Computed values

Task: estimate the SOGGA result for orthorhombic ordered Ta0.25Nb0.75W0.5Mo1.5 [Immm] (under 6 GPa).
Answer: density of states within about 0.4 eV of the Fermi level 0.507 states/eV per atom

Task: estimate the GGA-PBEsol result for rhombohedral AgF2H [R-3m].
Answer: volume 13.8 Å³ per atom

Q: What does GGA-PBEsol give for tetragonal SnHgSe2 [P4/mmm]?
A: The density of states within about 0.2 eV of the Fermi level is 0.248 states/eV per atom and the mean Fermi velocity is 8.350 10⁵ m/s.

Task: estimate the PET-OMAD-S (machine-learned potential) result for CsCl-type PdAl (lattice parameters set to PdGa values).
Answer: longitudinal speed of sound in a polycrystal 5.175 km/s, transverse speed of sound in a polycrystal 2.544 km/s and elastic Debye temperature 349.9 K

Q: What does PET-OMat-S (machine-learned potential) give for orthorhombic TaCo6Ge5 [Cmmm] (remark: without LO-TO splitting)?
A: The highest zone-center phonon is 218 cm⁻¹.

Q: What does MACE-MPA-0 (machine-learned potential) give for tetragonal BTO [P4mm]?
A: The formation energy is -3.23 eV per atom.
In experiments on it, the formation enthalpy is -1647 kJ/mol (298 K).

Q: What does vdW-DF-cx give for SrNb2O6 [P-31m]?
A: The volume is 14.4 Å³ per atom.
Measurements on SrNb2O6 (P21/c) find a volume of 13.18 Å³/atom (diffraction).

Task: estimate the SevenNet-0 (machine-learned potential) result for tetragonal FeRh2Ag [P4/mmm] (remark: not the ground state; doubtful: it relaxed to a cell whose proportions differ from the given one's by over 8%; without LO-TO splitting).
Answer: highest zone-center phonon 226 cm⁻¹

Task: estimate the MACE-MPA-0 (machine-learned potential) result for hexagonal Zr3PtNiMnAl3 [P-6] (remark: without LO-TO splitting).
Answer: highest zone-center phonon 283 cm⁻¹

Q: What does GGA-PBEsol give for Cs3RbSe2 [P-4m2]?
A: The hole mass (harmonic mean over directions) is 1.842 m_e, the shear modulus (Hill average) is 5.60 GPa, the Young's modulus (Hill average) is 14.84 GPa, the elastic constant C11 is 21.25 GPa and the elastic constant C12 is 11.84 GPa.

Q: What does r²SCAN give for orthorhombic MgTi2O4 [Cmcm] ((001) plane strained biaxially by +3%)?
A: The lattice constant a is 2.965 Å, the lattice constant b is 9.869 Å, the lattice constant c is 9.723 Å, the density is 4.297 g/cm³, the mean distance to the nearest neighbour is 2.035 Å and the shortest distance from Mg to its first shell of neighbours is 2.089 Å.
Experiment gives unstrained MgTi2O4 (spinel, Fd-3m) a density of 4.05 g/cm³ (pycnometry).

Task: estimate the rev-vdW-DF2 result for monoclinic BaVI4 [P2/m].
Answer: shear modulus (Hill average) 7.42 GPa, Young's modulus (Hill average) 19.01 GPa, largest spin moment on one atom 2.618 μB and Poisson's ratio (Hill average) 0.281